First-principles data

At the r²SCAN+rVV10 level, Fe4Co2PtNi9 (Pmmm) shows a mean density of states in a window of roughly ±0.4 eV centred on E_F of 0.506 states/eV per atom, a spin polarization near the Fermi level of -43.06 % and a maximum site-projected spin moment of 3.214 Bohr magnetons.
According to PET-OMAD-S (machine-learned potential), arsenic incorporated on the sulfur sublattice (site 2 of 3) in NbW2S3Te3 (Cm, monoclinic) (substituted fraction x = 1/9) (remark: doubtful: it includes the strain energy of another functional's geometry) has an energy of substitution of 1.7 eV.
According to PBEsol, the (11-20) surface of RbLiRuF6 (P312) (10.6 Å film) has an IP of 5.9 eV.
According to B3PW91, wolframite-type scandium orthoniobate (P2/c, monoclinic) has a computed largest energy gap near the Fermi level of 5.425 eV and a computed occupied-unoccupied gap of 5.425 eV. When ScNbO4 (P2/c) is measured, the band gap is 4.8 eV (monoclinic wolframite-type, powder, UV-vis diffuse reflectance).